DFT results

HSE06 predicts that Cr_Ni in Ni2GeO4 [Fd-3m, No. 227] (site fraction 1/8) (remark: doubtful: the moment doesn't fit the electron count, so bands are partly filled on this k-mesh) has a calculated maximum bandgap in the neighbourhood of the Fermi energy of 2.945 eV, a calculated HOMO-LUMO energy gap ΔEHL of 0.000 eV, a total magnetic moment per cell of 17.25 μ_B and a maximum site-projected spin moment of 3.241 μ_B. HSE06+D3(BJ) gives Se_Cl in Hg3As2Cl2 [P-1, No. 2] (site fraction 1/10) a calculated maximum bandgap in the neighbourhood of the Fermi energy of 0.791 eV and a calculated HOMO-LUMO energy gap ΔEHL of 0.000 eV. HSE06 gives Ag_Cu in Cu2BaO2 [I4_1/amd, No. 141] (site fraction 1/12) a calculated maximum bandgap in the neighbourhood of the Fermi energy of 2.666 eV and a calculated HOMO-LUMO energy gap ΔEHL of 2.666 eV. HSE06 predicts that Zn_Cd (site 4 of 4) in HgCd2S3 [Cm, No. 8] (site fraction 1/12) has a calculated maximum bandgap in the neighbourhood of the Fermi energy of 1.488 eV and a calculated HOMO-LUMO energy gap ΔEHL of 1.488 eV. Experimentally, undoped Be2H4BNO3F2 (R32) has an optical gap of 8.12 eV (UV absorption edge). HSE06+D3 gives Si_B in Be2H4BNO3F2 [R3, No. 146] (site fraction 1/4) a calculated maximum bandgap in the neighbourhood of the Fermi energy of 3.289 eV, a calculated HOMO-LUMO energy gap ΔEHL of 3.289 eV, a total magnetic moment per cell of 1 μ_B and a maximum site-projected spin moment of 0.274 μ_B. Measurements on MoZnO4 (P2/c) find an optical gap of 3.17 eV (at an unstated temperature, by optical absorption, on a powder of microcrystals). HSE06 gives Mg_Mo in MoZnO4 [P2/c, No. 13] (site fraction 1/4) a calculated maximum bandgap in the neighbourhood of the Fermi energy of 0.978 eV, a calculated HOMO-LUMO energy gap ΔEHL of 0.000 eV, a total magnetic moment per cell of 4 μ_B and a maximum site-projected spin moment of 0.853 μ_B. In experiments on undoped InSe (γ, R3m), the band gap is 1.25 eV (single crystal, 298 K, PL peak energy, exfoliated multilayer flake about 20 nm thick, photoluminescence). HSE06+D3(BJ) predicts that Y substituting for In (site 1 of 2) in γ-InSe [R3m] (1 in 14) has a calculated maximum bandgap in the neighbourhood of the Fermi energy of 0.457 eV and a calculated HOMO-LUMO energy gap ΔEHL of 0.457 eV. r2SCAN+D3(BJ) gives GaIn5Se6 [P3m1, No. 156] a calculated maximum bandgap in the neighbourhood of the Fermi energy of 0.763 eV and a calculated HOMO-LUMO energy gap ΔEHL of 0.763 eV. HSE06 gives Br_Te (site 1 of 2) in Cu2YLaO2Te2 [P4mm, No. 99] (site fraction 1/8) a calculated maximum bandgap in the neighbourhood of the Fermi energy of 1.280 eV and a calculated HOMO-LUMO energy gap ΔEHL of 0.000 eV. HSE06 predicts that MgSc2SnN4 [Pmm2] has a calculated maximum bandgap in the neighbourhood of the Fermi energy of 1.733 eV and a calculated HOMO-LUMO energy gap ΔEHL of 1.733 eV. optB88-vdW predicts that Sn2Zn3O7 [Cmc2_1, No. 36] has a calculated maximum bandgap in the neighbourhood of the Fermi energy of 1.361 eV and a calculated HOMO-LUMO energy gap ΔEHL of 1.361 eV. Measurements on In2S3 (β, I41/amd) find a band gap of 2.0 eV. vdW-DF-C09 gives In2S3 [R-3c] a calculated maximum bandgap in the neighbourhood of the Fermi energy of 0.318 eV and a calculated HOMO-LUMO energy gap ΔEHL of 0.318 eV. HSE06 gives Hg_Cd (site 2 of 3) in Cd3LiKO4 [Cm, No. 8] (doped with 11.1% mercury) a calculated maximum bandgap in the neighbourhood of the Fermi energy of 1.956 eV and a calculated HOMO-LUMO energy gap ΔEHL of 1.956 eV. As measured, undoped MgSiO3 (enstatite, Pbca) has a band gap of 8.8 eV (300 K, normal-incidence specular reflectance). HSE06 gives Se_Mg in MgSiO3 post-perovskite (site fraction 1/6) a calculated maximum bandgap in the neighbourhood of the Fermi energy of 3.604 eV and a calculated HOMO-LUMO energy gap ΔEHL of 3.604 eV. Experiment gives CrSi2 (P6222) a band gap of 0.35 eV (C40, single crystal). BEEF-vdW predicts that C40 CrSi2 has a calculated maximum bandgap in the neighbourhood of the Fermi energy of 0.380 eV and a calculated HOMO-LUMO energy gap ΔEHL of 0.380 eV. GW (G0W0 from r2SCAN) gives Zr_Bi in tetragonal scheelite VBiO4 (site fraction 1/4) a calculated maximum bandgap in the neighbourhood of the Fermi energy of 1.981 eV and a calculated HOMO-LUMO energy gap ΔEHL of 1.030 eV. In the lab, AuRbCl4 (C2/c) shows an optical gap of 2.37 eV (layered ABX4 type, monoclinic, powder absorption spectroscopy). HSE06 gives AuRbCl4 [C2/c, No. 15] a calculated maximum bandgap in the neighbourhood of the Fermi energy of 3.358 eV and a calculated HOMO-LUMO energy gap ΔEHL of 3.358 eV. PBEsol gives v_N^× in AgNCO [R3m, No. 160] (32 atoms/cell) a calculated maximum bandgap in the neighbourhood of the Fermi energy of 1.864 eV and a calculated HOMO-LUMO energy gap ΔEHL of 0.000 eV. Measurements on undoped ZnO (P63mc) find a band gap of 3.37 eV (300 K). HSE06 predicts that Y substituting for Zn in rock-salt ZnO [Fm-3m] (12.5% Y) has a calculated maximum bandgap in the neighbourhood of the Fermi energy of 2.029 eV and a calculated HOMO-LUMO energy gap ΔEHL of 0.000 eV. HSE06 gives Ga_i^× in ordered Ga0.8Al0.2P0.8As0.2 [I-4m2, No. 119] (50 atoms/cell) a calculated maximum bandgap in the neighbourhood of the Fermi energy of 1.512 eV and a calculated HOMO-LUMO energy gap ΔEHL of 0.000 eV. r2SCAN+D3(BJ) gives P substituting for O (next to 2 Ba and 2 La) in BaLa2O4 [Cmcm] (6.25% P) a calculated maximum bandgap in the neighbourhood of the Fermi energy of 0.959 eV and a calculated HOMO-LUMO energy gap ΔEHL of 0.586 eV. RS-DDH predicts that v_Rb^× (next to 4 Cu, 4 S and 1 Te) in ordered RbCuS0.5Te0.5 [Amm2, No. 38] (36 atoms/cell) (remark: doubtful: the run may have ended in a false, metastable or unconverged electronic or spin state) has a calculated maximum bandgap in the neighbourhood of the Fermi energy of 1.763 eV and a maximum site-projected spin moment of 0.085 μ_B. r2SCAN+rVV10 predicts that Se_N in GaZnNO [Pca2_1, No. 29] (site fraction 1/8) has a calculated maximum bandgap in the neighbourhood of the Fermi energy of 1.533 eV and a calculated HOMO-LUMO energy gap ΔEHL of 0.000 eV. In experiments on Ag2CO3 (monoclinic, P21/m), the band gap is 2.5 eV. HSE06 gives Ag2CO3 [P-6, No. 174] (remark: doubtful: it relaxed to a cell whose proportions differ from the given one's by over 8%) a calculated maximum bandgap in the neighbourhood of the Fermi energy of 1.965 eV and a calculated HOMO-LUMO energy gap ΔEHL of 1.965 eV. HSE06 gives v_N^× (next to 5 In and 1 Sc) in GaIn3Sc2N6 [Pm, No. 6] (24 atoms/cell) a calculated maximum bandgap in the neighbourhood of the Fermi energy of 0.454 eV and a calculated HOMO-LUMO energy gap ΔEHL of 0.000 eV. HSEsol gives a neutral F vacancy in Cs2HfF4Cl2 [C2/m] (36-atom cell) a calculated maximum bandgap in the neighbourhood of the Fermi energy of 4.847 eV, a calculated HOMO-LUMO energy gap ΔEHL of 1.588 eV and a total magnetic moment per cell of 1 μ_B. In the lab, Sr2TiO4 (I4/mmm) shows a band gap of 3.33 eV (Ruddlesden-Popper n=1 layered perovskite, tetragonal, powder, UV-Vis diffuse reflectance). vdW-DF3-opt1 gives Ruddlesden-Popper Sr2TiO4 [I4/mmm] a calculated maximum bandgap in the neighbourhood of the Fermi energy of 2.019 eV and a calculated HOMO-LUMO energy gap ΔEHL of 2.019 eV. In the lab, CdLi2GeS4 (Pmn21) shows a band gap of 3.05 eV (powder, diffuse reflectance). LDA predicts that CdLi2GeS4 [Pmn2_1, No. 31] has a calculated maximum bandgap in the neighbourhood of the Fermi energy of 2.159 eV and a calculated HOMO-LUMO energy gap ΔEHL of 2.159 eV. PBEsol gives Ca2LaTaN4 [Pmn21] a calculated maximum bandgap in the neighbourhood of the Fermi energy of 2.208 eV and a calculated HOMO-LUMO energy gap ΔEHL of 2.208 eV. DSH predicts that beta-Ge3N4 [P6_3/m, No. 176] has a calculated maximum bandgap in the neighbourhood of the Fermi energy of 4.616 eV and a calculated HOMO-LUMO energy gap ΔEHL of 4.616 eV. When undoped CuAlTe2 (I-42d) is measured, the band gap is 2.06 eV. PBE0-1/3 predicts that W substituting for Cu in CuAlTe2 [I-42d] (1 in 8) (remark: doubtful) has a calculated maximum bandgap in the neighbourhood of the Fermi energy of 1.680 eV and a calculated HOMO-LUMO energy gap ΔEHL of 1.680 eV. TASK gives SO3 [P2_1/c, No. 14] a calculated maximum bandgap in the neighbourhood of the Fermi energy of 7.236 eV and a calculated HOMO-LUMO energy gap ΔEHL of 7.236 eV.